Simulation summary

| Compound | Symmetry | Theory | Formation energy [eV/atom] | expt. |
|---|---|---|---|---|
| GeO<sub>6</sub>Pa<sub>2</sub> | P-1 | r²SCAN | -3.2 | - |
| CaN<sub>2</sub>Ta | P6<sub>3</sub>/mmc | r²SCAN | -1.4 | CaN2Ta (R-3m): formation enthalpy -643.7 kJ/mol, or -1.668 eV/atom (powder, high-temperature oxide melt drop solution calorimetry) |